Computed values

According to DFT (PBE), ordered Ga0.5Al0.5P0.5Sb0.5 (Pmm2) (remark: doubtful: the gap is so narrow that the bands may be inverted) has a mean electron effective mass of 0.15 electron masses. According to DFT (PBE), Sc4HfZrO10 (Amm2) (remark: doubtful: it includes the strain energy of another functional's geometry) has a formation energy of -3.56 eV per atom. At the DFT (PBEsol) level, orthorhombic ZnGeN2 (Pna21) (remark: doubtful) shows a formation energy of -0.30 eV per atom. At the PET-MAD-S 1.6 (machine-learned potential) level, AuGaPAs (Pm) shows a shear modulus (Hill average) of 19.69 GPa, a Young's modulus (Hill average) of 54.23 GPa, a Poisson's ratio (Hill average) of 0.377, a longitudinal speed of sound in a polycrystal of 3.756 km/s, a transverse speed of sound in a polycrystal of 1.668 km/s and an elastic Debye temperature of 200.4 K. At the HSE06 hybrid DFT level, a nanosheet of VSe2 (remark: doubtful) shows a largest spin moment on one atom of 1.394 μB. According to MACE-MPA-0 (machine-learned potential), Nb3MoRu5Co3 (Pmm2) has a formation energy of -0.07 eV per atom. At the DFT-LDA level, ordered ZnS0.2Se0.4Te0.4 (Imm2) shows a hole mass (harmonic mean over directions) of 0.208 m_e. According to DFT (PBE), Ba2Sr2MoRuO8 (Amm2) ((001) plane strained biaxially by +2%) has a mean electron effective mass of 0.69 electron masses. At the MACE-MPA-0 (machine-learned potential) level, ScIrSi3 (I4mm) (remark: without LO-TO splitting) shows a highest zone-center phonon frequency of 406 cm⁻¹. At the DFT (PBE) level, ZrTa5C6 (P-3m1) shows a volume of 11.5 Å³ per atom. According to DFT (PBEsol), Ba2AlTaO6 (P4/mmm) ((001) plane strained biaxially by -1%) (remark: without LO-TO splitting) has a highest zone-center phonon frequency of 681 cm⁻¹. At the r2SCAN meta-GGA level, MnFe4Co2Ni3 (P4mm) (on the lattice of MnFe4Pd2Ni3) shows a density of states within about 0.2 eV of the Fermi level of 0.743 states/eV per atom, a spin polarisation near the Fermi level of -59.43 % and a largest spin moment on one atom of 3.708 μB. At the TPSS level, Ta2Nb2Si3Ge (Pm) shows a density of states within about 0.2 eV of the Fermi level of 0.393 states/eV per atom. According to DFT-LDA, AuAg7InGa (Pm) has a density of states within about 0.2 eV of the Fermi level of 0.272 states/eV per atom. According to DFT-LDA, trigonal Te (P3121) (remark: doubtful) has an elastic constant C44 of 49.96 GPa, a Poisson's ratio (Hill average) of 0.241, a longitudinal speed of sound in a polycrystal of 3.341 km/s, a transverse speed of sound in a polycrystal of 1.951 km/s and an elastic Debye temperature of 204.1 K. Experiment gives it a C44 of 32.7 GPa (trigonal, single crystal, 298 K), a Poisson's ratio of 0.33 (hexagonal), a longitudinal speed of sound of 2610 m/s, a transverse speed of sound of 1.41 km/s (polycrystal, 98% dense, ultrasonic pulse-echo) and a Debye temperature of 153 K (low-temperature value). At the DFT (PBE) level, BaFe2HfO6 (R32) (remark: not the ground state) shows a lattice constant a of 5.516 Å, a lattice constant c of 13.53 Å, a density of 7.313 g/cm³ and a mean distance to the nearest neighbour of 2.023 Å.